With HSE06 with spin-orbit coupling, we obtain for tetragonal scheelite BVO (I41/a, tetragonal) (structure from r2SCAN relaxation) a calculated band-gap energy of 3.10 eV.
Calculations on KY(TeO3)2 (Pnma, orthorhombic) with DFT (PBEsol) yield a ΔH_f of -1.93 eV/atom.
With B3LYP, we obtain for calcite-type ferric borate a calculated band-gap energy of 3.52 eV.
With LAK, we obtain for δ-vanadium mononitride an a-axis lattice constant of 4.200 Å. In the lab, it shows a = 4.13 Å (B1 (rock-salt), approximate composition).
With HSEsol, we obtain for fayalite (ferrous orthosilicate) (remark: in its own antiferromagnetic order) a magnetic moment of 0.00 μB/atom.
With DFT (PBEsol), we obtain for rhombohedral antimony triiodide a volume per atom of 41.2 Å³ per atom. Experiment gives SbI3 (R-3) a volume of 42.20 Å³/atom (diffraction).
Calculations on brucite (magnesium dihydroxide) with r2SCAN+rVV10 yield a volume per atom of 7.8 Å³ per atom. Measurements on it find a volume of 8.20 Å³/atom (diffraction).
Calculations on PdSe (P42/mbc) with BLYP yield a calculated band-gap energy of 0.17 eV. When PdSe (P42/m) is measured, the band gap is 0.2 eV (thermal gap).
With PET-MAD, Reuss's bound at 300 K, on a structure that the potential relaxed and DFT didn't, we obtain for La2Zr2O7 (Fd-3m) an incompressibility of 149 GPa. In the lab, it shows a bulk modulus of 168 GPa (powder, synchrotron XRD in a diamond anvil cell).
Calculations on La10OSe14 (I41/acd, tetragonal) with DFT (PBEsol) yield a volume per atom of 25.9 Å³ per atom. Experiment gives it a volume of 26.70 Å³/atom (293 K, diffraction).
With DFT-LDA, we obtain for CaZn2 (Imma, orthorhombic) an a-axis lattice constant of 4.440 Å, a lattice constant b of 7.133 Å and a lattice parameter c of 7.217 Å. In the lab, CaZn2 (Imma) shows a = 4.591, b = 7.337, c = 7.667 Å (on the paper's own axes).
Calculations on Sr2Si5N8 (Pmn21) with optB86b-vdW yield a volume per atom of 12.2 Å³ per atom.
Calculations on BaY2ZnO5 (Pnma, orthorhombic) with revPBE yield a ΔH_f of -2.71 eV/atom.
Calculations on Rb(H2SeO3)(HSeO3) (P212121, orthorhombic) with DFT (PBE) yield a calculated band-gap energy of 4.15 eV. In the lab, Rb(H2SeO3)(HSeO3) (P212121) shows an optical gap of 4.84 eV (single crystal, 293 K, optical absorption edge).
Calculations on PbO-type iron(II) telluride with AM05 yield a ΔH_f of -0.02 eV/atom.
Calculations on vanadium(III) oxide chloride (Pmmn, orthorhombic) with BLYP (remark: it relaxed far from the starting structure) yield a magnetic moment of 0.67 μB/atom.
With revPBE, we obtain for barium zinc pyrophosphate (P-1, triclinic) an ε_inf of 2.80.
With r2SCAN+D4, we obtain for alpha-tungsten monoboride an a-axis lattice constant of 3.122 Å and a lattice parameter c of 16.848 Å. In experiments on it, a = 3.115, c = 16.93 Å (α, MoB type).
Calculations on CsErZnTe3 (Cmcm, orthorhombic) with DFT (PBE) yield a ΔH_f of -1.10 eV/atom.
Calculations on lithium triniobate (P21/c, monoclinic) with B3LYP yield a volume per atom of 11.8 Å³ per atom. In experiments on it, the volume is 11.39 Å³/atom (diffraction).
Calculations on Ca5(BO3)3F (Cm, monoclinic) with revPBE+D3 yield a ΔH_f of -3.01 eV/atom.
Calculations on Tl6SI4 (P4/mnc) (on the r2SCAN+rVV10 structure) with LC-ωPBE yield a calculated band-gap energy of 5.97 eV. Measurements on it find a band gap of 2.04 eV.
Calculations on BaFe2Se3 (Pnma, orthorhombic) with rev-vdW-DF2 yield a ΔH_f of -0.87 eV/atom.
With rev-vdW-DF2, we obtain for TaCl4 (C2/m) a volume per atom of 24.4 Å³ per atom. Experiment gives it a volume of 24.57 Å³/atom (diffraction).
With SCAN, we obtain for alpha-dysprosium(III) sulfide a ΔH_f of -2.36 eV/atom.
With r2SCAN meta-GGA, we obtain for spinel Mn ferrite a G_iso of 62.0 GPa, a polycrystalline Young's modulus E of 166 GPa, a Poisson's ratio of a randomly oriented polycrystal of 0.338, a second-order elastic constant C11 of 226 GPa, a second-order elastic constant C12 of 144 GPa and a second-order elastic constant C13 of 144 GPa.
With MS2, we obtain for P-phase sodium niobium oxide (Pbcm, orthorhombic) an a-axis lattice constant of 5.499 Å, a lattice constant b of 5.580 Å and a lattice parameter c of 15.432 Å. As measured, it has a = 3.915 Å (perovskite, on the paper's own axes).
Calculations on orthorhombic cesium lead tribromide with r2SCAN+rVV10 yield a total (electronic + ionic) dielectric constant of 17.1. In the lab, CsPbBr3 (Pnma) shows a static permittivity of 20.5 (MHz dielectric measurement).
Calculations on Sc5Sn3 (P63/mcm, hexagonal) with B3LYP yield a ΔH_f of -0.67 eV/atom.
With RPBE, we obtain for Mg3Cd (P63/mmc) a volume per atom of 22.8 Å³ per atom.
Calculations on zinc diarsenide (P21/c, monoclinic) with RPBE yield a ΔH_f of -0.14 eV/atom. In experiments on it, the formation enthalpy is -10 kcal/mol (298 K).
Calculations on monoclinic molybdenum dioxide (P21/c, monoclinic) with DFT (PBE) yield a ΔH_f of -1.92 eV/atom. Measurements on it find a formation enthalpy of -586 kJ/mol (monoclinic, 298 K).